[LAK] TaGeSi (P3212), Sn substituting for Ta, 1 in 9 (remark: doubtful: it includes the strain energy of another functional's geometry): energy of substitution = 5.31 eV
[HSE06@PBE] Ga2TeSe (P-3m1): theoretical electronic band gap = 0.89 eV [measured: GaTe0.5Se0.5 (alloy, monoclinic, C2/m): band gap 1.8 eV (nanostructure, photoluminescence)]
[HSE06@PBE] Cd2ZnSe3 (I-4m2), (100) surface, 4.3 Å film: ionisation energy = 6.30 eV
[DFT (PBE)] trigonal ordered NbSe1.75Te0.25 (P3m1), neutral selenium vacancy (site 5 of 7), 36-atom cell (remark: doubtful): density of states within about 0.4 eV of the Fermi energy = 0.698 states/eV per atom
[DFT (LDA)] rhombohedral ordered Sn0.25Ge0.625Si0.125 (R3m) (remark: doubtful): density of states within about 0.4 eV of the Fermi energy = 0.137 states/eV per atom
[DFT (PBE)] rock-salt sodium fluoride: G_Hill = 29.41 GPa, aggregate Young's modulus Y (VRH) = 72.64 GPa, C11 = 90.98 GPa, C12 = 23.06 GPa, C44 = 26.71 GPa, Poisson's ratio (Voigt–Reuss–Hill average) = 0.235 [measured: shear modulus 31 GPa (rocksalt), Young's modulus 76 GPa, C11 97 GPa (295 K), C12 22.9 GPa (4.2 K), C44 28.1 GPa (cubic, single crystal, 298 K), Poisson's ratio 0.236 (isotropic average of measured elastic constants)]
[DFT (PBE)] rutile hafnium(IV) oxide(0 0 1) surface, 11.2 Å film: ionisation energy = 5.47 eV
[DFT (PBEsol)] cubic CdCu2Zr (Fm-3m), gold substitutional on copper, 1 in 16: density of states within about 0.4 eV of the Fermi energy = 0.401 states/eV per atom
[DFT (PBE)] rhombohedral Sb2SiZn(11-20) surface (R3m), 8.6 Å film: EA = 4.51 eV
[DFT (PBE)] orthorhombic B2FeV (Amm2), platinum substitutional on iron, 1 in 7: density of states within about 0.4 eV of the Fermi energy = 0.579 states/eV per atom, spin polarisation in the vicinity of the Fermi level = -9.25 %, total spin moment per cell = 10.64 μB, maximum site-projected spin moment = 1.688 μB
[DFT (r2SCAN)] PbSiC2 (P-4m2), neutral Si vacancy, 32-atom cell, from the pure elements (remark: doubtful: it includes the strain energy of another functional's geometry): E_f = 6.99 eV
[DFT (PBEsol)] hexagonal CdSe3Zn2 (P63mc), neutral cadmium vacancy, 48-atom cell, from the pure elements (remark: doubtful): E_f = 2.72 eV
[DFT (PBE)] triclinic ordered Sn0.25Ge0.25Si0.5O2 (P1): V/N = 18.4 Å^3/atom
[PET-OMat-S (machine-learned potential)] Ni2Cu3Au3 (P2/m): G_Hill = 43.44 GPa, aggregate Young's modulus Y (VRH) = 119.1 GPa, highest phonon frequency at q = 0 for the cell used in the calculation = 239.8 cm^-1, NiCu3–NiAu3 mixing energy (R-3m endmembers as reference) = -23.59 meV atom⁻¹, Poisson's ratio (Voigt–Reuss–Hill average) = 0.370, longitudinal sound speed in the polycrystalline material = 3.961 km/s
[DFT (PBEsol)] BaZnAsF (P4/nmm), (100) surface, 4.2 Å film: ionisation energy = 3.98 eV
[vdW-DF-cx] orthorhombic CoFe5Ni2(0 1 0) surface (Cmm2), 3.8 Å film: density of states within about 0.2 eV of the Fermi energy = 1.169 states/eV per atom, maximum site-projected spin moment = 2.891 μB
[DFT (PBEsol)] orthorhombic Ge2NiZnZr2 (Immm): V/N = 16.0 Å^3/atom
[HSE06@PBE] rhombohedral GaInO3 (R3c), neutral gallium-on-indium antisite, 40-atom cell: theoretical largest energy gap near the Fermi level = 3.253 eV, theoretical HOMO-LUMO gap = 3.253 eV [measured: undoped GaInO3 (β-Ga2O3 type, C2/m): band gap 3.3 eV (approximate)]
[DFT (PBEsol)] tetragonal AgLi2Sn2(0 0 1) surface (I41/amd), 5.0 Å film: surface energy σ = 0.95 J m-2
[DFT (PBEsol)] Ti2NbN3 (Immm), (001) surface, 4.5 Å film: theoretical electronic band gap = 0.00 eV
[DFT (PBE)] orthorhombic GeSi5W3(1 0 0) surface (Fmm2), 9.1 Å film: electron work function = 4.40 eV
[DFT (PBEsol)] hexagonal vanadium disilicide(0001) surface, 4.2 Å film (remark: doubtful: it includes the strain energy of another functional's geometry): surface energy σ = 2.44 J m-2
[DFT (PBEsol)] Al2CoNi, thin (110)-oriented layer, about 8 Å thick, with Fe for the outermost Al: average distance from each atom to its closest neighbor = 2.397 Å, thickness d from the bottommost to the topmost atom = 6.008 Å, nearest-neighbour distance from a substitution site to the rest of the slab = 2.390 Å
[SCAN] HfTa2Si6 (C222), neutral Si vacancy (10-fold site), 36-atom cell: density of states within about 0.4 eV of the Fermi energy = 0.298 states/eV per atom